DFT results

ordered Hg₀.₅Zn₀.₅Se (Pmc2₁); DFT (r2SCAN) (remark: without LO-TO splitting); highest optical phonon frequency at Γ 215 cm-1
RaAl₂H₆ (R3m); PET-MAD-S 1.6 (machine-learned potential) (remark: without LO-TO splitting); highest optical phonon frequency at Γ 1761 cm-1
ordered Mg₀.₇₅Hg₀.₂₅S₀.₅Se₀.₅ (R3m); DFT-LDA (remark: without LO-TO splitting); highest optical phonon frequency at Γ 375 cm-1
TiNbMoCu₅ (P4/mmm); DFT (PBEsol) (remark: without LO-TO splitting); highest optical phonon frequency at Γ 270 cm-1
MoPt (Pmma), sheared by +1.2% between the [010] and [001] axes; HISS (remark: without LO-TO splitting); highest optical phonon frequency at Γ 239 cm-1
EuC₂ (europium dicarbide) (I4/mmm); HSE12 (remark: without LO-TO splitting); highest optical phonon frequency at Γ 1939 cm-1; vs lab value: EuC2 (C2/c): highest zone-centre phonon = 1837 cm⁻¹ (powder, Raman)
In3GaP2As2 (Amm2), +1.12% shear strain between [100] and [010]; DFT (PBEsol) (remark: doubtful: the differences between the cells may be largely numerical noise or rounding; without LO-TO splitting); highest optical phonon frequency at Γ 324 cm-1
Ba₆SrCa₂Zn₃ (Cmm2), +1.5% equibiaxial strain in (001); DFT (r2SCAN) (remark: without LO-TO splitting); highest optical phonon frequency at Γ 137 cm-1
Fr2MoCuI6 (Fm-3m); DFT (PBEsol) (remark: not the ground state; without LO-TO splitting); highest optical phonon frequency at Γ 168 cm-1
CaCuPtSi₂ (I4̄m2), +2.4% equibiaxial strain in (001); HSEsol (remark: without LO-TO splitting); highest optical phonon frequency at Γ 396 cm-1
CsCu₂BiCl₆ (R3̄), [0001] axis strained by -3%, remaining dimensions unchanged; DFT (PBEsol) (remark: without LO-TO splitting); highest optical phonon frequency at Γ 283 cm-1
InGa₆P₅As₂ (R3m); GFN1-xTB (tight binding) (remark: without LO-TO splitting); highest optical phonon frequency at Γ 346 cm-1
ordered Mg₀.₅Hg₀.₅SnP₂ (I4̄), [001] axis strained by +1.6%, remaining dimensions unchanged; DFT (r2SCAN) (remark: without LO-TO splitting); highest optical phonon frequency at Γ 358 cm-1
CsAcSeTe (R3m), uniaxial strain ε = -1.6% along [0001]; hybrid DFT (HSE06) (remark: without LO-TO splitting); highest optical phonon frequency at Γ 129 cm-1
SrCaAuSb (F4̄3m); DFT (PBEsol) (remark: without LO-TO splitting); highest optical phonon frequency at Γ 153 cm-1
Na₄H₂O₂BrCl (Pm), [010] axis strained by -3%, remaining dimensions unchanged; PET-OMat-S (machine-learned potential) (remark: without LO-TO splitting); highest optical phonon frequency at Γ 3678 cm-1
Ba₂BiNbO₆ (R3̄), +2% (0001) biaxial strain, out-of-plane dimension fixed; DFT (PBEsol) (remark: without LO-TO splitting); highest optical phonon frequency at Γ 703 cm-1
Sc₂Se (I4/mmm), with the lattice vectors of Sc₂Te; DFT (PBEsol) (remark: without LO-TO splitting); highest optical phonon frequency at Γ 278 cm-1
ordered Cd₀.₈Hg₀.₂Se₀.₂Te₀.₈ (I4̄); DFT (PBEsol) (remark: without LO-TO splitting); highest optical phonon frequency at Γ 174 cm-1
Zn5S2SeTe2 (Cm); SevenNet-0 (machine-learned potential) (remark: without LO-TO splitting); highest optical phonon frequency at Γ 254 cm-1
In2S2BrI (Cm); HSE06+D3 (remark: without LO-TO splitting); highest optical phonon frequency at Γ 317 cm-1
SrCa2O3 (Immm); SevenNet-0 (machine-learned potential) (remark: without LO-TO splitting); highest optical phonon frequency at Γ 510 cm-1
TaW₂N₃ (P6₃mc); MACE-MPA-0 (machine-learned potential) (remark: without LO-TO splitting); highest optical phonon frequency at Γ 500 cm-1
Rb₃K₃TeS₂Se₃ (R3); hybrid DFT (HSE06) (remark: without LO-TO splitting); highest optical phonon frequency at Γ 373 cm-1
InAl₂N₃ (P3m1), +2.25% (101̄0) biaxial strain, out-of-plane dimension fixed; DFT (r2SCAN) (remark: without LO-TO splitting); highest optical phonon frequency at Γ 798 cm-1
Pb₂MnTeO₆ (Fm3̄m), with the lattice vectors of Ba₂MnTeO₆; DFT (PBEsol) (remark: doubtful: the k-mesh, or the interpolation on it, may be too coarse; without LO-TO splitting); highest optical phonon frequency at Γ 530 cm-1
chalcopyrite CuAlSe2 (I-42d), -2% biaxial strain in the (100) plane; DFT (PBEsol) (remark: without LO-TO splitting); highest optical phonon frequency at Γ 363 cm-1
LaMg₆In₂ (P4/mmm); DFT (r2SCAN) (remark: without LO-TO splitting); highest optical phonon frequency at Γ 262 cm-1
Sr₂CaBN₃ (P4/mmm); DFT (PBEsol) (remark: without LO-TO splitting); highest optical phonon frequency at Γ 1682 cm-1
CoAuSn4 (P4/mmm); DFT (PBEsol) (remark: without LO-TO splitting); highest optical phonon frequency at Γ 174 cm-1
ordered TiS₀.₂₅Te₁.₇₅ (P3m1); r2SCAN+rVV10 (remark: without LO-TO splitting); highest optical phonon frequency at Γ 323 cm-1
Al3N2As (P3m1); PET-OMAD-S (machine-learned potential) (remark: without LO-TO splitting); highest optical phonon frequency at Γ 684 cm-1